MoRu5 (Cmmm) (+1% isotropic strain within the (001) plane) was studied in r2SCAN, where its electronic DOS in a window of about ±0.2 eV centered on the Fermi energy equals 1.064 states/eV per atom, its energy difference ΔE with respect to the unstrained lattice equals 3.561 meV atom⁻¹ and its ⟨σ∥⟩ (tension positive) equals 4.258 GPa.
Within r2SCAN+D3(BJ), CHN5Te3 (Cc) is found to have an electronic DOS in a window of about ±0.4 eV centered on the Fermi energy of 0.205 states/eV per atom.
Within PBEsol, Ga4Al3P3Sb4 (R3m) (-0.8% biaxial strain in the (0001) plane) is found to have a theoretical electronic band gap of 0.00 eV.
Within HSE03, TaSn3S8 (P-3m1) is found to have an electronic DOS in a window of about ±0.4 eV centered on the Fermi energy of 0.142 states/eV per atom.
Within G0W0+BSE, carbon dioxide (Cc) is found to have a binding energy of the lowest Q = 0 exciton of 1.442 eV, an EX (lowest bright state) of 9.012 eV and a n(589 nm) with excitonic effects of 1.764. When CO2 (solid, Pa-3) is measured, the refractive index is 1.41 (at 589 nm).
Within PET-OMAD-S+D3(BJ) (machine-learned potential), cinnabar (mercury(II) sulfide) (P3221) (under 1.5 GPa) is found to have a mean atomic volume of 20.8 A^3/atom. Experimentally, HgS (P3221) at ambient pressure has a volume of 23.55 Å³/atom (diffraction).
Within r2SCAN, ordered Sn0.25Ge0.75S0.5Te0.25Se0.25 (Cm) (under 1.5 GPa) (remark: doubtful: the gap is so narrow that the bands may be crossed or inverted) is found to have a theoretical direct band gap of 0.151 eV.
Within HSE06, ordered K2PtTe1.5Se0.5 (Cm) (-0.8% isotropic strain within the (100) plane) is found to have a theoretical direct band gap of 2.071 eV.